Calculations on InBiNb₂O₈ (space group I-4) with GAM yield a calculated band gap of 2.0 eV.

Calculations on V₂Rh₃Pt (space group Cmmm) (under +3% shear between [010] and [001]) with AM05 yield a calculated band gap of 0.0 eV.

With r2SCAN+rVV10, we obtain for 4Hb-TaS2 (space group P63/mmc) (+3% uniaxial strain along [1-100]) a density of states within about 0.4 eV of the Fermi level of 0.517 states/eV per atom.

With DFT (r2SCAN), we obtain for K₂CuAuCl₆ (space group I4/mmm) (remark: doubtful: the result may have an error that comes from the set-up or the analysis) a reflectance at 589 nm of 17.89 %.

With DFT-LDA, we obtain for CuInSn (space group P4mm) (at 4 GPa) a density of states within about 0.2 eV of the Fermi level of 0.403 states/eV per atom.

Calculations on LaSn₂BiO₆ (space group R-3) with DFT (r2SCAN) yield a mean electron mass of 0.84 m_e.

With hybrid DFT (HSE06), we obtain for Rh2CoRuAl4 (space group R-3m) a density of states within about 0.2 eV of the Fermi level of 0.139 states/eV per atom.

Calculations on La2MnIr3P4 (space group P-4m2) with DFT (PBEsol) yield a calculated band gap of 0.0 eV.

With PET-OMat-S (machine-learned potential), we obtain for Au₆Cu₂Zn (space group Fmmm) an energy of formation of -0.1 eV/atom.

Calculations on TaWMo2C4 (space group P3m1) with DFT (PBEsol) yield a volume of 10 Å³/atom.

Calculations on Bi4Te4SeS (space group P2/m) (-2.25% uniaxial strain along [010], other dimensions held) with PBEsol0 yield a calculated band gap of 1.4 eV.

Calculations on AlB₃As₄ (space group R3m) (+1% [1-100] uniaxial strain) with GFN1-xTB (tight binding) yield a volume of 15 Å³/atom.

Calculations on SnGeSe2 (space group Pmn21) with rev-vdW-DF2 yield an energy relative to the P21/c order of 3.754 meV/atom.

Calculations on Al2Ga3N3As2 (space group C2) (+1.5% biaxial strain in the (001) plane) with HSE12 yield a calculated smallest direct gap of 2.280 eV.

Calculations on LaYNi2Ge4 (space group Amm2) (-0.75% biaxial strain in the (001) plane) with DFT (PBEsol) yield a density of states within about 0.2 eV of the Fermi level of 0.438 states/eV per atom, an energy relative to the unstrained cell of 0.990 meV/atom and a mean in-plane stress, positive in tension of -1.097 GPa.

With DFT (r2SCAN), we obtain for La4PdPt3Si4 (space group C2) (+2% biaxial strain in the (001) plane) a lattice constant a of 6.167 Å, a lattice constant b of 14.92 Å, a lattice constant c of 5.918 Å, a density of 8.294 g/cm³, a mean distance to the nearest neighbour of 2.705 Å and a shortest distance from La to its first shell of neighbours of 3.183 Å.

Calculations on LiTiPO (space group Pmma) with DFT (r2SCAN) yield an energy of formation of -1.9 eV/atom.

With DFT (r2SCAN), we obtain for AgCu (space group P2₁/m) (+1.5% [001] uniaxial strain) a density of states within about 0.2 eV of the Fermi level of 0.292 states/eV per atom, an energy relative to the unstrained cell of 0.941 meV/atom and a uniaxial stress, positive in tension of 1.282 GPa.

With MACE-MPA-0 (machine-learned potential), we obtain for Sc4Sb2AsP (space group P-3m1) an elastic constant C44 of 70.03 GPa, a Poisson's ratio (Hill average) of 0.238, a longitudinal speed of sound in a polycrystal of 5.285 km/s, a transverse speed of sound in a polycrystal of 3.100 km/s and an elastic Debye temperature of 363.2 K.

Calculations on La2Zn5Ga3 (space group P-4m2) with hybrid DFT (HSE06) (remark: doubtful) yield a density of states within about 0.2 eV of the Fermi level of 0.293 states/eV per atom.

Calculations on Na₃Ga (space group P4/mmm) with DFT (r2SCAN) yield an energy of formation of 0.0 eV/atom.

Calculations on Mg₂InSbO₆ (space group R3) (+2% [0001] uniaxial strain, lateral dimensions fixed) with DFT (PBEsol) yield an onset of strong absorption (10 per μm) of 3.323 eV, a reflectance at 589 nm of 14.02 %, a refractive index at 589 nm of 2.197, an extinction coefficient at 589 nm of 0.002, a refractive index at 193 nm of 1.926 and an extinction coefficient at 193 nm of 0.740.

With SevenNet-l3i5 (machine-learned potential), we obtain for Mn3SeO8 (space group P2) (remark: not the ground state) a lowest optical phonon at the zone centre (negative if imaginary) of 115.7 cm⁻¹.

Calculations on SnPt₃Te₈ (space group P-3m1) ((0001) biaxial strain, ε_∥ = +2%, ε_⊥ = 0) with HSE06+D3(BJ) yield a density of states within about 0.4 eV of the Fermi level of 0.284 states/eV per atom.

Calculations on ScZr₄TiGe₄ (space group P4/m) with DFT (PBEsol) yield an energy of formation of -0.9 eV/atom.

Experimentally, ZrCo2Sn (Fm-3m) has a saturation moment per atom of 0.45 μB (polycrystal, SQUID magnetometry). With rSCAN, we obtain for Heusler ZrCo₂Sn a net moment of 0.5 μB/atom.

Calculations on CoCuSb₃ (space group P6₃mc) with SCAN+rVV10 (remark: doubtful: it includes the strain energy of another functional's geometry) yield an energy of formation of 0.1 eV/atom.

With DFT (PBEsol), we obtain for Nb₂In (space group I4/mmm) a volume of 19 Å³/atom.

Calculations on ordered TiSi₀.₅Ge₀.₅ (space group Pmc2₁) with vdW-DF3-opt2 (remark: doubtful: it includes the strain energy of another functional's geometry) yield an energy of formation of -0.7 eV/atom.

Calculations on WCrCo (space group Imma) with DFT (r2SCAN) yield a density of 13.34 g/cm³, a mean distance to the nearest neighbour of 2.458 Å, a lattice constant a of 4.594 Å, a lattice constant b of 4.795 Å, a lattice constant c of 6.665 Å and a mean distance from the Co site to its 6 nearest neighbours of 2.367 Å.

With hybrid DFT (HSE06), we obtain for MgHg₅S₆ (space group C222) a mean electron mass of 0.10 m_e.

Measurements on unstrained Pt (Fm-3m) find a volume of 15.09 Å³/atom (diffraction). Calculations on Pt (space group Fm-3m) (-2.4% uniaxial strain along [001]) with DFT (PBEsol) yield a volume of 15 Å³/atom.